According to optB88-vdW, As2BaIr (space group #166) has a volume per atom of 23 A^3/atom.
According to r2SCAN+D3(BJ), Br5GaH2 (space group #1) has an a-axis lattice constant of 5.422 Å, a b lattice parameter of 6.800 Å, a c-axis lattice parameter of 6.895 Å, a ρ_calc of 3.570 g/cc and an avg. NN distance rNN of 1.845 Å.
At the GGA-PBEsol level, Cr3FeV4 (space group #5) shows a heat of formation of -0.1 eV/atom.
At the HSE06+D3(BJ) level, Eu2CuZn (space group R3m) shows a heat of formation of -0.1 eV/atom.
At the HSE06 level, Mn3NZn antiperovskite (remark: without LO-TO splitting) shows a highest optical phonon frequency at Γ of 599 cm^-1.
According to GGA-PBEsol, AsCaMgSbSr (space group #36) (remark: doubtful) has an average high-frequency dielectric constant of 9.957 and a direction-averaged n(0) of 3.155.
At the GGA-PBEsol level, Eu4SSe2Te (space group #65) shows a spin polarization P close to the Fermi level of 93.94 % and a maximum site-projected spin moment of 6.773 μB.
According to HSE06, AuBa2CuO4 (space group #123) ((100) biaxial strain, ε = -1%) has a lowest zone-centre optic mode frequency (negative when imaginary) of 69.65 cm^-1.
At the MVS level, AgAuCdSiS4 (space group I-4) shows a CBM effective mass of 0.23 mₑ.
At the SCAN level, AgCuZnAl (space group P4mm) shows a volume per atom of 14 A^3/atom.
At the PET-OMat-S (machine-learned potential) level, CNVW (space group #156) shows a heat of formation of -0.6 eV/atom.
At the GGA-PBEsol level, AlB3P4 (space group Cm) (+1.6% biaxial strain in the (010) plane) shows a volume per atom of 14 A^3/atom.
According to HSE06, Pb3STe3Zn (space group #160) has an elastic stiffness c33 of 56.54 GPa, an elastic stiffness c44 of 0.60 GPa and a Poisson's ratio νH in the Hill approximation of 0.431.
At the SCAN0 level, CoAsS (space group Pca21) shows a volume per atom of 14 A^3/atom. As measured, it has a volume of 14.49 Å³/atom (diffraction).
According to LDA, hexagonal perovskite BaNiO3 (remark: doubtful) has an average high-frequency dielectric constant of 6.205 and a direction-averaged n(0) of 2.491.
According to HSE06, Ge2HfO8Sn (space group #44) has a calculated lowest direct band-gap energy E_dir of 3.475 eV.
At the GGA-PBEsol level, Al8P5Sb3 (space group #6) ((010) biaxial strain, ε = +1.5%) shows a calculated Eg of 0.3 eV.
At the GGA-PBEsol level, LuZnPO (space group R-3m) shows a CBM effective mass of 0.32 mₑ.
At the GGA-PBEsol level, Hf5Zr3O4 (space group Cm) shows a volume per atom of 15 A^3/atom.
According to r2SCAN+rVV10, Ag2Cl6PbSr (space group #148) (under an applied pressure of 1.5 GPa) has a calculated lowest direct band-gap energy E_dir of 3.922 eV.
At the r²SCAN level, TaPO5 (space group P4/nmm) shows a volume per atom of 12 A^3/atom. In experiments on TaPO5 (P21/c), the volume is 14.08 Å³/atom (diffraction).
According to vdW-DF2, AgGa3Sc2 (space group #156) (in the unit cell of Sc2CuGa3) has an average DOS within approximately ±0.2 eV of the Fermi level of 0.284 states/eV per atom.
At the r²SCAN level, MgSc3N (space group Pm-3m) shows a heat of formation of -0.9 eV/atom.
According to HSE06, MoNb2Zn (space group #123) (uniaxial strain ∥ [110]: -1.5%) (remark: without LO-TO splitting) has a highest optical phonon frequency at Γ of 259 cm^-1.